DFT results

- CdSnO2, two-dimensional crystal: PBEsol calculated band gap 1.73 eV
- Hf3ZrS6Se2 in Cm: MACE-MPA-0+D3(BJ) (machine-learned potential) energy of formation -1.60 eV per atom
- ScGaAl2O6 in R3: GW (G0W0@PBE) calculated band gap 6.48 eV
- rutile GeO2 in P42/mnm, at p = 9 GPa: r2SCAN volume 9.0 Å³ per atom [experimental value: GeO2 (P42/mnm) at ambient pressure: volume 9.23 Å³/atom (diffraction)]
- PbSi2C3 in Imm2, +2.4% uniaxial strain along [010]: PBEsol hole mass (harmonic mean over directions) 0.796 m_e, energy relative to the unstrained cell 7.525 meV/atom, uniaxial stress, positive in tension 7.723 GPa
- cubic diamond (C), at p = 6 GPa: PBE mean electronic relative permittivity 5.836, long-wavelength refractive index (mean over directions) 2.416, birefringence (extraordinary less ordinary index) 0.000 [experimental value: C (diamond, Fd-3m) at ambient pressure: electronic permittivity 5.7 (from n squared), refractive index 2.417 (average index); C (graphite, P63/mmc) at ambient pressure: size of the birefringence 0.5 (single crystal)]
- HfSiGe2 in P-4m2: WC density of states within about 0.2 eV of the Fermi level 0.470 states/eV per atom, mean Fermi velocity 3.184 10⁵ m/s
- Be3MgS2Se2 in R3m: PET-OMat-S (machine-learned potential) elastic constant C44 22.12 GPa
- CuO in P63mc: SevenNet-0 (machine-learned potential) volume 11.6 Å³ per atom [experimental value: CuO (C2/c): volume 9.85 Å³/atom (diffraction)]
- HfO2 in P42/nmc, under uniaxial strain of +2% in the [001] direction: PBEsol calculated smallest direct gap 4.728 eV [experimental value: unstrained HfO2 (monoclinic, P21/c): smallest direct gap 5.61 eV (powder, 300 K, diffuse reflectance)]
- wurtzite InSb in P63mc: MACE-MPA-0 (machine-learned potential) elastic constant C44 16.79 GPa, Poisson's ratio (Hill average) 0.304, Vickers hardness (empirical estimate) 2.697 GPa, longitudinal speed of sound in a polycrystal 3.413 km/s, transverse speed of sound in a polycrystal 1.812 km/s, elastic Debye temperature 182.4 K [experimental value: InSb (F-43m): Poisson's ratio 0.298 (isotropic average of measured elastic constants), Knoop hardness 2.2 GPa, longitudinal speed of sound 3.66 km/s (298 K), transverse speed of sound 1.91 km/s (293 K), Debye temperature 203 K (referred to 0 K)]
- FeNi2O4 in Fd-3m, +1.6% biaxial strain in the (001) plane, other dimensions held: PBE (remark: doubtful) density of states within about 0.4 eV of the Fermi level 0.854 states/eV per atom, energy relative to the unstrained cell 6.186 meV/atom, mean in-plane stress, positive in tension 6.519 GPa
- ScAl3O6 in R3: SevenNet-l3i5+D3(BJ) (machine-learned potential) lowest optical phonon at the zone centre (negative if imaginary) 246.1 cm⁻¹
- CsRbPtI6 in F-43m, -2.4% biaxial strain in the (111) plane: revTPSS (remark: doubtful) hole mass (harmonic mean over directions) 0.816 m_e
- trigonal Se in P3221: r²SCAN+D3(BJ) energy relative to the P21/c structure -18.34 meV/atom
- Cr2CoAl in F-43m: PBEsol (remark: doubtful) density of states within about 0.2 eV of the Fermi level 0.860 states/eV per atom, mean Fermi velocity 1.633 10⁵ m/s